formula & method & aggregate compressional wave velocity VP [km s⁻¹] & polycrystalline shear wave velocity [km s⁻¹] & Debye temperature derived from elastic moduli [K] & expt. \\
\hline
face-centered cubic iridium & SevenNet-l3i5 (machine-learned potential) & 4.859 & 2.365 & 324.0 & longitudinal speed of sound = 5.444 km/s (298 K, quasi-isotropic), transverse speed of sound = 3050 m/s (fcc), Debye temperature = 420 K (calorimetric, fit of specific heat) \\
rock-salt sodium iodide & PET-OMAD-S (machine-learned potential) & 2.672 & 1.517 & 156.7 & longitudinal speed of sound = 2.72 km/s (298 K), transverse speed of sound = 1.518 km/s (NaCl structure, polycrystal, derived from elastic constants and density, VRH average), Debye temperature = 167 K (NaCl structure, 298 K, from elastic constants, from room-temperature elastic constants) \\